DFT-PBEsol gives PbSi<sub>3</sub> in P3m1, no. 156 (at the lattice parameters of SnSi<sub>3</sub>) a N(E) within ~0.2 eV of E<sub>F</sub> of 0.211 states/eV per atom and an avg. Fermi velocity v<sub>F</sub> of 4.128 10⁵ m/s.
PET-MAD-S 1.6 (machine-learned potential) gives Be4ZrTi in Immm (+0.5% biaxial strain in the (001) plane) (remark: without LO-TO splitting) a highest-frequency Γ mode without LO–TO splitting of 608 cm^-1.
DFT-PBEsol gives MgCr<sub>2</sub>SnO<sub>6</sub> in R3, no. 146 a lowest q = 0 optical phonon frequency ν<sub>opt</sub> (minus sign if imaginary) of 189.1 cm^-1.
DFT-r2SCAN gives LuRu<sub>3</sub>B<sub>2</sub> in P6/mmm, no. 191 a N(E) within ~0.2 eV of E<sub>F</sub> of 0.596 states/eV per atom, a Drude plasma energy ħω_p averaged over directions of 4.551 eV, a Drude plasma frequency for light polarized in the basal plane of 3.888 eV, an intraband plasma frequency ω<sub>p</sub> (E ∥ c) of 5.648 eV, a directionally averaged resistivity–mean free path product of 10.96 10⁻¹⁶ Ω m² and a ρλ perpendicular to the c-axis of 12.92 10⁻¹⁶ Ω m².
Measurements on unstrained GaS (P63/mmc) find an electron mobility of 12 cm²/(V s) (Hall mobility) and a hole mobility of 80 cm²/(V s) (295 K). PBEsol on HSE06 bands + spin-orbit coupling gives GaS in R-3m, no. 166 (sheared by +3.38% between the [1-100] and [0001] axes) (remark: doubtful) an electron mobility (directional average, 300 K) of 77.45 cm²/Vs and a 300 K hole mobility μ<sub>p</sub>, avg. over crystal directions of 68.18 cm²/Vs.
Measurements on TaSe2 (R3m) find a band gap of 0 eV (a metal, no gap). HISS gives 3R-TaSe<sub>2</sub> a theoretical band-gap energy of 0.00 eV.
r2SCAN+rVV10 predicts that HfRh<sub>2</sub>Ni in P4/mmm, no. 123 has a N(E) within ~0.2 eV of E<sub>F</sub> of 0.934 states/eV per atom and an avg. Fermi velocity v<sub>F</sub> of 3.393 10⁵ m/s.
PBEsol+DMFT gives MgHfPd<sub>2</sub> in Cmmm, no. 65 a maximum dynamically screened moment of a d shell in the paramagnetic state of 0.015 μ_B, a largest instantaneous d-shell moment m<sub>inst</sub> of 0.705 μ_B and a quasiparticle mass enhancement of 1.008.